{"formula": "orthorhombic CrNdO3", "sg": "Pnma", "case": "(111) face", "xc": "r2SCAN+U", "remark": "may be polar", "surface energy per unit area [J/m2]": 1.94}
{"formula": "cubic Fe8SbSn3Ti4", "sg": "Pm-3m", "xc": "DFT-r2SCAN", "G [GPa]": 80, "Young's modulus [GPa]": 200}
{"formula": "cubic Cr4Li27N16", "sg": "I-43m", "xc": "DFT-PBEsol", "magnetization M [μ_B/atom]": 0.06}
{"formula": "monoclinic AlLiS6V2", "sg": "C2", "case": "(20-1) face", "xc": "r2SCAN+rVV10", "remark": "perhaps lowered by a distortion", "surface energy per unit area [J/m2]": 0.28}
{"formula": "GeSiSe4", "sg": "Aea2", "xc": "r2SCAN+rVV10", "calculated direct band gap [eV]": 1.89}
{"formula": "orthorhombic GeIn2NiO6", "sg": "C222_1", "xc": "r2SCAN+U", "magnetization M [μ_B/atom]": 0.00}
{"formula": "Mn3Ru3Sn2Ge", "sg": "P-62m", "xc": "DFT-r2SCAN", "volumetric mass density [g/cm³]": 8.99, "cohesive energy [eV/atom]": 4.50, "density of states at the Fermi level [per eV per atom]": 0.40}
{"formula": "tetragonal Al2Se4Zn", "sg": "I4_1/a", "xc": "DFT-r2SCAN", "calculated electronic band gap [eV]": 3.58, "observed": "Al2Se4Zn (I-4): band gap 3.52 eV (13 K, optical energy gap)"}
{"formula": "GeS", "sg": "P63mc", "xc": "DFT-r2SCAN", "magnetization M [μ_B/atom]": 0.00}
{"formula": "tetragonal InN3Zn3", "sg": "I4_1/amd", "xc": "DFT-r2SCAN", "volumetric mass density [g/cm³]": 6.54, "energy relative to competing phases [meV atom⁻¹]": 7, "cohesive energy [eV/atom]": 3.07, "density of states at the Fermi level [per eV per atom]": 0.00}
{"formula": "monoclinic HfNTi4", "sg": "C2/c", "xc": "DFT-r2SCAN", "G [GPa]": 74, "Young's modulus [GPa]": 189}
{"formula": "rhombohedral N3O6Rh", "sg": "R-3", "xc": "DFT-HSE06", "calculated direct band gap [eV]": 4.59}